First-principles data

Formula  Symmetry  Method  Remark  Enthalpy of formation [eV per atom]  lab value
Ga4SnS7  Pc  SCAN  -  -0.74  -
In2Ag2GeSe6  Cc  r2SCAN+D4  -  -0.46  -
WAg2O4  Pnn2  DFT (PBEsol)  -  -1.24  WAg2O4 (phase not stated): formation enthalpy -221.2 kcal/mol, or -1.37 eV/atom (298 K)
garnet-type Al2Co3Si3O12  -  BEEF-vdW  -  -2.19  -
Cr2K3P3S12  P2_1/c  vdW-DF3-opt2  it relaxed far from the starting structure  -0.73  -
YbCd6  I23  hybrid DFT (HSE06)  -  -0.20  -
monoclinic ZrO2  -  revTPSS  -  -3.47  formation enthalpy -1100.6 kJ/mol (monoclinic, 298 K)
tetragonal AuCsCl3 perovskite  I4/mmm  B3LYP  -  -1.19  -
h-MnLuO3  P6_3cm  LAK  -  -3.05  -
L12 Fe3Pt  Pm-3m  DFT (PBE)  -  -0.07  -
rock-salt RbH  -  r2SCAN+rVV10  -  -0.28  formation enthalpy -52.3 kJ/mol (single crystal, 298 K)
alpha-KNO3  Pnma  r2SCAN+D4  -  -1.09  formation enthalpy -494.5 kJ/mol (298.15 K, National Bureau of Standards evaluation of thermochemical measurements)
cubic Laves phase Rh2Y  -  BEEF-vdW, with its ensemble's spread  -  -0.74  formation enthalpy -196 kJ/mol (by direct-synthesis calorimetry)
ZnAs  Pbca  HSEsol  -  -0.21  -
NaCl-type LaN  -  HSE06+D3  -  -1.50  formation enthalpy -72 kcal/mol (NaCl type)
Fe3Y  R-3m  rVV10  -  -0.07  -